Calculations on PbZnF6 (space group R-3) with r2SCAN meta-GGA yield an E_f of -2.29 eV/atom.

With r2SCAN meta-GGA, we obtain for RbSmO2 (space group R-3m) (at 600 K) a lattice thermal conductivity along the a axis of 3.5 W/m·K, a lattice thermal conductivity κ_l in the b direction of 3.5 W/m·K and a c-axis lattice thermal conductivity of 1.6 W/m·K.

Calculations on Ca2MnN3 (space group C2/c) with r2SCAN meta-GGA yield a root mean square displacement (RMSD) of N along the crystallographic a axis at 298 K of 0.106 Å, a root mean square displacement (RMSD) of N along the crystallographic b axis at 298 K of 0.097 Å and a u_rms of N along c at 298 K of 0.086 Å.

Calculations on Cu2(OH)3Cl (space group Pnma) with r2SCAN meta-GGA yield a specific isochoric heat capacity c_v at T = 298 K of 0.657 J/(g K).

With r2SCAN meta-GGA, we obtain for Al5O3N3 (space group Pmm2) (remark: signs depend on the cell's orientation) a piezoelectric modulus d15 of 2.1 pC/N, a piezoelectric modulus d24 of -10.8 pC/N, a piezoelectric modulus d31 of 1.7 pC/N, a piezoelectric modulus d32 of -2.0 pC/N and a piezoelectric modulus d33 of -0.7 pC/N.

In the lab, SrSnP (P4/nmm) shows an electron–phonon coupling constant of 0.55 (tetragonal CaGaN type, single crystal, by McMillan's formula, heat capacity with inverted McMillan formula) and a superconducting temperature of 2.3 K (by heat capacity, on a single crystal). Calculations on SrSnP (space group P4/nmm) with PBEsol+SOC yield an EPC constant λ of 0.46, a partial λ of the lowest three phonon branches relative to λ_tot of 45 %, a superconducting transition temperature of 0.43 K, an anisotropic T_c of 0.58 K, a critical temperature T_c estimated with McMillan's equation of 0.48 K and an Allen–Dynes T_c of 0.49 K.

Calculations on negative charge carriers (e⁻) in Bi14O16(SeO4)5 (space group C2) with r2SCAN+SOC yield a S at carrier concentration 1e+18 cm⁻³ and T = 600 K of -574 μV/K, a S at carrier concentration 1e+19 cm⁻³ and T = 600 K of -376 μV/K, a S at carrier concentration 1e+20 cm⁻³ and T = 600 K of -180 μV/K and a S at carrier concentration 1e+21 cm⁻³ and T = 600 K of -35 μV/K.

Calculations on the inner-shell 1s electrons of O atoms in hexagonal BaAl2O4 (space group P63) with HSE06 hybrid DFT yield a binding energy with respect to the top of the valence band of 526.75 eV.

With r2SCAN+U and HSE06, we obtain for NaMoP2O7 (space group P21/c) a highest longitudinal-optic (LO) polar mode frequency of 1272 1/cm.

With r2SCAN meta-GGA, we obtain for LiNbO2 (space group R3m) a Kurtz–Perry effective second-harmonic generation coefficient d_KP of 46.4 pm/V, a maximum SHG coefficient d for parallel pump and harmonic polarizations of 67.2 pm/V and a Miller's delta of 0.126 pm/V.

With HSE06+SOC, we obtain for holes in alpha-AgSbS2 (space group C2/c) a (PF/τ)_max (300 K) of 22 ×10¹⁰ W/(m K² s), a (PF/τ)_max (600 K) of 36 ×10¹⁰ W/(m K² s) and a (PF/τ)_max (900 K) of 42 ×10¹⁰ W/(m K² s).

With r2SCAN meta-GGA, we obtain for Ba3Er2Cu2PtO10 (space group C2/m) (at 600 K) a frequency at which the normalised accumulated lattice thermal conductivity reaches 50% of 49 1/cm and a frequency at which the normalised accumulated lattice thermal conductivity reaches 90% of 184 1/cm.

With HSE06+SOC, we obtain for negative charge carriers (e⁻) in AuInSe2 (space group I-42m) a (PF/τ)_max (300 K) of 6.1 ×10¹⁰ W/(m K² s), a (PF/τ)_max (600 K) of 19 ×10¹⁰ W/(m K² s) and a (PF/τ)_max (900 K) of 31 ×10¹⁰ W/(m K² s).

Calculations on positive charge carriers (holes) in Zn4Se3S (space group P-43m) with PBEsol on HSE06 bands+SOC yield a total density-of-states effective mass at room temperature of 1.1 m_e, a 300 K effective density of states of the band of 2.8 ×10¹⁹ per cm³, a modeled Seebeck coefficient at a carrier concentration of 1 × 10¹⁸ cm⁻³ and 300 K of 460 μV/K, a modeled (S²σ)_max at room temperature of 8.9 μW/(cm K²), an electronic dielectric constant of 5.90 and a static dielectric constant of 9.0.

With r2SCAN meta-GGA, we obtain for Zn3As2O6 (space group Pbam) a low-frequency dielectric constant of 6.7.

With r2SCAN+SOC, we obtain for Ba2CaP2 (space group P21/c) an undoped electrical conductivity over relaxation time at 900 K of 0.00014 ×10¹⁸ per Ω m s.